First-principles data

1. AuAg (Fd-3m): PET-OMAD-S (machine-learned potential) ΔHf -0.04 eV per atom [observed: Ag0.5Au0.5 (alloy, Fm-3m): formation enthalpy = -0.95 kcal/mol (solid solution)]
2. CsNa2Bi (R-3m): HSE06 hybrid DFT ΔHf -0.43 eV per atom
3. CdCuSi (F-43m): DFT-LDA lowest zone-center optical phonon frequency (negative if imaginary) 112.2 cm-1
4. gamma′-Ni3Al (Pm-3m), +3.6% biaxial strain in the (110) plane, other dimensions held: r2SCAN+rVV10 net magnetic moment μ 0.23 Bohr magnetons per atom [observed: unstrained Ni3Al (Pm-3m): saturation moment per atom = 0.0563 μB (magnetization measurement)]
5. CoPt2Sc3 (P4/mmm): HSE06 hybrid DFT atomic volume 17.3 Å³ per atom
6. Si2CGe (Pmm2): GFN1-xTB (tight binding) atomic volume 16.9 Å³ per atom
7. CaCoO8S2 (C2/m): DFT-LDA (remark: doubtful: it includes the strain energy of another functional's geometry) ΔHf -1.91 eV per atom
8. GeAsSe (Pnna), -3% biaxial strain in the (001) plane: DD-PBE0 calculated band gap Eg 2.38 eV
9. MgSr2Te3 (P-3m1): DFT-LDA ΔHf -1.44 eV per atom
10. AuAlSe2 (I-42d): r2SCAN+D3(BJ) hole effective mass mh* harmonically averaged over directions 0.277 mₑ
11. Ba3O9SnTi2 (P-3m1): DFT (PBEsol) static relative permittivity 159.8
12. Cu3S2Te2V (Cmm2): LDA+U (remark: doubtful) me* 1.59 mₑ
13. ordered Al0.75Ga0.25Se2 (P1): PET-OMat-S+D3(BJ) (machine-learned potential) bulk modulus B 23 GPa
14. AlCl6LiRb2 (Fm-3m): mTASK me* 0.78 mₑ
15. Al4La4SSe (C2/m): r2SCAN meta-GGA atomic volume 26.4 Å³ per atom
16. PtTe5 (P2/m): r2SCAN meta-GGA density of states within about 0.4 eV of the Fermi energy 0.279 states/eV per atom
17. SiC (P-6m2): PET-OMAD-S (machine-learned potential) atomic volume 8.9 Å³ per atom [observed: SiC (R3m): volume = 10.36 Å³/atom (diffraction)]
18. In3PSb2 (Imm2): DFT-LDA atomic volume 30.5 Å³ per atom
19. Ba4Hg (I4/m): HSE06 hybrid DFT lowest zone-center optical phonon frequency (negative if imaginary) 41.29 cm-1
20. CdCuO2 (I-42d): r2SCAN+rVV10 atomic volume 13.4 Å³ per atom
21. W2B (I4/mcm), +4.5% uniaxial strain along [100], other dimensions held: HSE06 hybrid DFT lowest zone-center optical phonon frequency (negative if imaginary) -90.29 cm-1
22. rhombohedral Al4C3, -3% [1-100] uniaxial strain: DFT (PBEsol) calculated band gap Eg 0.83 eV [observed: unstrained Al4C3 (R-3m): band gap = 2.3 eV (single crystal, optical absorption)]
23. CoFe2NiP4Pd4 (I-42m): DFT (PBEsol) atomic volume 12.3 Å³ per atom
24. FeHfInIr (F-43m), ε_biax = +2.4% in the (110) plane: r2SCAN meta-GGA (remark: without LO-TO splitting) top zone-centre optical mode 222 cm-1
25. Cs4P2Zn (R-3m), ε_biax = +1.6% in the (0001) plane: PBEsol+D3(BJ) calculated Eg^dir 1.022 eV
26. AgCuAlTe3 (P1): r2SCAN meta-GGA D_calc 5.625 g/cm^3, average distance from each atom to its closest neighbor 2.599 Å, lattice constant a 4.194 Å, cell parameter along the b axis 6.289 Å, c-axis lattice parameter 7.516 Å, ⟨d⟩ from the Cu site to its 4 NNs 2.557 Å
27. ordered CdS0.25Te0.75 (Cm): HSE06 hybrid DFT atomic volume 32.6 Å³ per atom
28. HfLi2P2 (P-3m1): r2SCAN meta-GGA atomic volume 16.8 Å³ per atom
29. B2Ga5InP8 (R3m), with the lattice vectors of InGa5B2As8: MACE-MPA-0 (machine-learned potential) lowest zone-center optical phonon frequency (negative if imaginary) 34.20 cm-1
30. S2Se3Te2Zn7 (R3m): DFT (PBEsol) me* 0.10 mₑ
31. AsMgPSi (I2_12_12_1): DFT-LDA calculated Eg^dir 1.156 eV
32. LaS4Tl2Y (P2/m), ε_biax = +0.8% in the (001) plane: DFT-LDA atomic volume 26.1 Å³ per atom